{"compound": "C15 TaV2", "method": "HSE06, corrected for spin-orbit coupling", "formation energy per atom [eV per atom]": -0.2}
{"compound": "CdSb", "space_group": "Pbca", "method": "HSEsol", "computed bandgap energy [eV]": 0.5, "measured": "band gap = 0.46 eV"}
{"compound": "titanium tin carbide MAX phase", "space_group": "P6_3/mmc, No. 194", "method": "rev-vdW-DF2", "a-axis lattice constant [Å]": 3.160, "cell length c [Å]": 13.678, "measured": "a = 3.163, c = 13.675 Å"}
{"compound": "CaC2-type cerium dicarbide", "method": "r2SCAN-L", "a-axis lattice constant [Å]": 3.836, "cell length c [Å]": 6.402, "measured": "a = 3.875 Å (5 K, neutron powder diffraction)"}